Compound	Space group	System	Functional	Remark	Result	experiment
GaScNAs	P3m1, #156	-	PET-MAD-S 1.6 (machine-learned potential)	-	mean atomic volume 18 Å³/atom	-
Ge₂Ga₂Te₅	P3̄m1, #164	-	PBEsol	-	E_form -0.1 eV per atom	-
tetrataenite (FeNi)	-	at 1.5 GPa	PBEsol	-	net spin moment 1.6 μB/atom	Fe0.5Ni0.5 (alloy, Fm-3m) at ambient pressure: saturation moment per atom 1.65 μB (magnetisation)
In₃NPAs	P3m1, #156	+4.5% biaxial strain in the (0001) plane	revPBE	-	average DOS within approximately ±0.2 eV of the Fermi level 0.086 states/eV per atom	-
Co₂PtPd	Cmmm, #65	spins ferromagnetic	PBEsol	-	average DOS within approximately ±0.4 eV of the Fermi level 1.224 states/eV per atom; spin polarization near EF -69.29 %; largest local magnetic moment (spin contribution) 2.003 μB	-
sarcopside Fe₃P₂O₈	-	-	PBE+U	-	largest local magnetic moment (spin contribution) 3.760 μB	-
AuBiSn2	P-3m1	-	PET-MAD-S 1.6 (machine-learned potential)	-	Hill-averaged shear modulus GH 18.21 GPa; E_Hill 50.00 GPa; elastic stiffness coefficient c11 85.19 GPa; elastic stiffness coefficient c12 51.00 GPa; elastic stiffness coefficient c13 54.45 GPa; elastic stiffness coefficient c33 102.7 GPa	-
Lu₆Fe₇Cu₁₆	Fm3̄m, #225	-	PBE	-	E_form -0.1 eV per atom	-
SnO₂	P6₂22, #180	-	LDA	-	me* 0.34 mₑ	SnO2 (P42/mnm): electron mass 0.3 m_e (density-of-states)
matlockite (PbFCl)	-	-2.25% biaxial strain in the (001) plane	LDA	without LO-TO splitting	highest Γ-point phonon frequency 311 cm-1	-
NaLi₂Bi₃S₆	C2/m, #12	+3% biaxial strain in the (010) plane, other dimensions held	PBE	doubtful	hole effective mass (harmonic mean over directions) 0.681 mₑ	-
AgInSnO₄	Pmc2₁, #26	-	MACE-MPA-0 (machine-learned potential)	-	mean atomic volume 14 Å³/atom	-
HfSSe	P2/m, #10	-1.5% biaxial strain in the (100) plane	PBE+D3(BJ)	-	mean atomic volume 22 Å³/atom	-
Mo₂NiCo	P3m1, #156	on the lattice of Mo2RuCo	LDA	-	average DOS within approximately ±0.2 eV of the Fermi level 1.138 states/eV per atom; Fermi-surface average of vF 2.806 10⁵ m/s; spin polarization near EF -10.04 %; largest local magnetic moment (spin contribution) 0.867 μB	-
MgSnN₂	I4̄2d, #122	-	PBEsol	-	me* 0.13 mₑ	-
Hf₄CoIr₃Sb₄	P4̄3m, #215	-	LDA	-	mean atomic volume 19 Å³/atom	-
Cu₂CoAl	P3̄m1, #164	-	r²SCAN	-	net spin moment 0.0 μB/atom	-
GeSc₂Te₄	I4̄m2, #119	-	PW91	-	mean atomic volume 29 Å³/atom	-
TaSi3C4	P3m1	+3% uniaxial strain along [11-20], other dimensions held	r²SCAN	-	calculated Eg 0.0 eV	-
ordered Zn₀.₇₅Hg₀.₂₅Se	Pm, #6	-1.5% biaxial strain in the (010) plane	PBEsol	-	lattice parameter a 6.586 Å; unit cell dimension b 4.115 Å; lattice parameter c 6.953 Å; crystallographic density Dx 6.279 g/cm3; mean nearest-neighbour distance 2.450 Å; shortest Se–neighbor distance in the first coordination shell 2.401 Å	-
Hf₃GeO₈	P2/m, #10	-	HSE06	-	calculated Eg 4.1 eV	-
TaW₆	C2/m, #12	-3.6% biaxial strain in the (001) plane, other dimensions held	r²SCAN	doubtful: the k-mesh, or the interpolation on it, may be too coarse	average DOS within approximately ±0.2 eV of the Fermi level 0.368 states/eV per atom	-
K3TaO8	I-42m	-	r²SCAN	without LO-TO splitting	highest Γ-point phonon frequency 902 cm-1	highest zone-centre phonon 833 cm⁻¹ (powder, room-temperature Raman)
LaYAl₂O₆	R32, #155	+0.5% biaxial strain in the (0001) plane	PBEsol	-	calculated Eg 4.5 eV	-